Simulation summary

We ran GGA-PBEsol on a (100)-oriented slab of CaPd₄In₂ (about 8 Å thick (on the ordered crystal's own axes)) and found that its lattice constant a is 7.948 Å, its b lattice parameter is 8.540 Å, its average distance from each atom to its closest neighbor is 2.741 Å and its z_max − z_min of the atomic positions is 6.486 Å. When a neutral Cu vacancy (site 3 of 3) in Sc3Cu2Zn (P-3m1) (36-atom cell) is calculated with r²SCAN, the average outward breathing displacement of the defect's nearest neighbours is 0.015 Å and the maximum host-atom displacement is 0.079 Å. We ran WC on a neutral missing Cl atom (site 2 of 2) in Cs₂TaOCl₅ (I4mm, No. 107) (36-atom cell, from the pure elements) (remark: doubtful: it includes the strain energy of another functional's geometry) and found that its formation enthalpy is 2.89 eV. When an In-on-Zn substitution in BaZn₂O₃ (Immm, No. 71) (25% In) is calculated with r²SCAN, the lattice constant a is 3.550 Å, the b lattice parameter is 4.381 Å, the unit cell dimension c is 11.00 Å, the mean dopant–neighbour distance over the 5 closest atoms is 2.202 Å and the volume change per atom is 7.355 %. We ran r²SCAN on CaAg₃Ga₃(010) (P2₁/m, No. 11) (8.7 Å film) and found that its average distance from each atom to its closest neighbor is 2.681 Å, its separation of the film's two opposite outermost atomic planes is 7.057 Å and its minimum interatomic distance is 2.555 Å. We ran HSE03 on Mo substituting for Nb (site 3 of 6) in Nb14WPt (Cmmm) (1 in 28) and found that its density of electronic states g(E) within roughly 0.4 eV on either side of the Fermi level is 0.856 states/eV per atom. When the (100) surface of MoIr2Co (I4/mmm) (7.6 Å film) is calculated with r2SCAN+rVV10, the calculated bandgap is 0.00 eV. We ran rMS-RPBEl on V₆Au(101̄0) (R3̄, No. 148) (16.1 Å film) and found that its E_vac − EF is 4.12 eV. We ran LDA on the (0001) surface of Rh3Pt (P63/mmc) (6.6 Å film) and found that its E_vac − EF is 5.75 eV. When a neutral missing Sn atom (next to 2 S and 4 Se) in Sn₄S₃Se₃Te₂ (Pm, No. 6) (24-atom cell, from the pure elements) is calculated with rVV10 (remark: doubtful: a reported test of magnetic order or of stability may not show what is said of it), the formation enthalpy is 2.32 eV. When the (010) surface of TiTaMo3 (Fmm2) (9.1 Å film) is calculated with GGA-PBEsol, the E_vac − EF is 4.69 eV. We ran r2SCAN+rVV10 on an In-on-Fe substitution in tetrataenite (NiFe) (1 in 16) (remark: doubtful: it includes the strain energy of another functional's geometry) and found that its substitutional energy is 0.73 eV. We ran HSE06+D3(BJ) on a N-on-S substitution (next to 3 Ta) in TaSn₂S₂Se₄ (P3m1, No. 156) (1 in 8) and found that its substitutional energy is 0.89 eV. When an In-on-Si substitution (8-fold site) in BaPd₆Si₄ (P6̄m2, No. 187) (1 in 12) is calculated with r2SCAN+SOC (remark: doubtful: it includes the strain energy of another functional's geometry), the substitutional energy is 0.30 eV. When a (001)-oriented slab of In₆GaBi₂ (about 8 Å thick (on the ordered crystal's own axes), with Hg for the outermost In) is calculated with GGA-PBEsol, the E_vac − EF is 4.35 eV. We ran GGA-PBEsol on Mg8SiSn3 (Pm-3m) and found that its formation energy per atom is -0.19 eV/atom. When In₅NP₄(112̄0) (R3m, No. 160) (8.1 Å film) is calculated with HSE, the ionization potential is 5.71 eV. When a Cd-on-Al substitution (site 1 of 3) in FeAl₆ (Cmcm, No. 63) (1 in 24) is calculated with PET-OMat-S (machine-learned potential), the substitutional energy is 0.86 eV. When Sc₅NiAg₄(110) (P4/mmm, No. 123) (4.6 Å film) is calculated with HSE, the E_vac − EF is 3.38 eV. When As substituting for Se (site 4 of 8) in Cd4HgZn3Se8 (P3m1) (1 in 24) is calculated with LDA, the calculated E_gap (HOMO-LUMO) is 0.000 eV. We ran HSE on a neutral Pb vacancy in PbHfO3 (Ima2) (30-atom cell) and found that its calculated E_gap (HOMO-LUMO) is 2.065 eV. When a neutral missing Se atom (site 2 of 6) in Hf₄PtSe₆Te₄ (P3m1, No. 156) (45-atom cell) is calculated with r2SCAN+SOC, the density of electronic states g(E) within roughly 0.4 eV on either side of the Fermi level is 0.282 states/eV per atom. We ran LDA on MgTiO3 (P-1) (remark: doubtful: it includes the strain energy of another functional's geometry) and found that its formation energy per atom is -3.05 eV/atom. When MgTiO3 (R-3) is measured, the formation enthalpy is -1573.6 kJ/mol. We ran SG4 on Ir₃Rh₁₅Al₁₆Ga₂ (C2/m, No. 12) (far pair) (remark: doubtful: it includes the strain energy of another functional's geometry) and found that its E_int of the pair (< 0 for attraction) is 0.003 eV. When a N-on-O substitution (next to 2 Te) in calcium tellurate (Pbcn, No. 60) (1 in 32) is calculated with SevenNet-l3i5+D3(BJ) (machine-learned potential), the substitutional energy is 4.20 eV. When ScZr₂Fe (Pnma, No. 62) is calculated with SevenNet-l3i5 (machine-learned potential), the formation energy per atom is -0.13 eV/atom. We ran r2SCAN0 on MgHfN2 (I41/amd) and found that its calculated max. energy gap near EF is 2.815 eV and its calculated E_gap (HOMO-LUMO) is 2.815 eV. When alpha-PbO2-type tin dioxide (Pbcn, No. 60) is calculated with revPBE0, the calculated max. energy gap near EF is 3.885 eV and the calculated E_gap (HOMO-LUMO) is 3.885 eV. As measured, SnO2 (Pbcn) has a band gap of 3.74 eV (film, optical transmission). When CoNi₂Zn(100) (I4/mmm, No. 139) (7.1 Å film) is calculated with r²SCAN, the E_vac − EF is 4.66 eV. When Pt₂Sn₅ (R3̄m, No. 166) is calculated with HSE, the density of electronic states g(E) within roughly 0.2 eV on either side of the Fermi level is 0.316 states/eV per atom. We ran r²SCAN on Ba2Y2TeSe3H2 (Fmmm) and found that its electron effective mass m* is 0.43 m_e. We ran LDA on ScAsTe(010) (Pnma, No. 62) (3.9 Å film) and found that its E_vac − EF is 4.97 eV.